Calculated properties

lithium peroxide (Li2O2) [P-62m, no. 189] by DFT (r2SCAN) (remark: without LO-TO splitting) -> highest optical phonon frequency at Γ 883 cm-1; vs measured: Li2O2 (P63/mmc): highest zone-centre phonon 790 cm⁻¹ (powder, Raman)
NaAu3Ga4S8 [Pbam, no. 55] by r²SCANh (remark: without LO-TO splitting) -> highest optical phonon frequency at Γ 405 cm-1
dysprosium vanadate (DyVO4) [I41/a, no. 88] by DFT (r2SCAN) (remark: without LO-TO splitting) -> highest optical phonon frequency at Γ 849 cm-1; vs measured: highest zone-centre phonon 825 cm⁻¹ (Raman)
Ti2V3O10 [Pmn21, no. 31] by HSEsol (remark: without LO-TO splitting) -> highest optical phonon frequency at Γ 862 cm-1
hexagonal perovskite Ba5Ta4O15 by r²SCANh (remark: without LO-TO splitting) -> highest optical phonon frequency at Γ 878 cm-1
TiNbO3N [C2/m] by r²SCAN+U (remark: without LO-TO splitting) -> highest optical phonon frequency at Γ 890 cm-1
Li2MgHfNb2W3O18 [P1] by DFT (r2SCAN) (remark: without LO-TO splitting) -> highest optical phonon frequency at Γ 965 cm-1
RbInS2 [C2/c, no. 15] by r²SCAN+rVV10 (remark: without LO-TO splitting) -> highest optical phonon frequency at Γ 352 cm-1
tetragonal lead titanate by DFT (r2SCAN) (remark: without LO-TO splitting) -> highest optical phonon frequency at Γ 741 cm-1; vs measured: highest zone-centre phonon 794 cm⁻¹ (tetragonal, single crystal, A1(LO3) mode, Raman)
Ga4Al2P4S3 [Imm2, no. 44] by r²SCANh (remark: without LO-TO splitting) -> highest optical phonon frequency at Γ 527 cm-1
CdZn2TeIBr3 [Imm2, no. 44] by DFT (r2SCAN) (remark: without LO-TO splitting) -> highest optical phonon frequency at Γ 210 cm-1
Hg5Zn7S12 [C2, no. 5] by r²SCANh (remark: without LO-TO splitting) -> highest optical phonon frequency at Γ 325 cm-1
MgAl2GeAs4 [I-4, no. 82] by r²SCANh (remark: without LO-TO splitting) -> highest optical phonon frequency at Γ 361 cm-1
Li2ZnAl2(CN2)5 [C222] by B3LYP (remark: without LO-TO splitting) -> highest optical phonon frequency at Γ 2312 cm-1
scheelite-type PbWO4 [I41/a] by DFT (r2SCAN) (remark: without LO-TO splitting) -> highest optical phonon frequency at Γ 914 cm-1; vs measured: highest zone-centre phonon 906 cm⁻¹ (scheelite, 300 K, Raman scattering)
defect pyrochlore thallium niobate by hybrid DFT (HSE06) (remark: without LO-TO splitting) -> highest optical phonon frequency at Γ 849 cm-1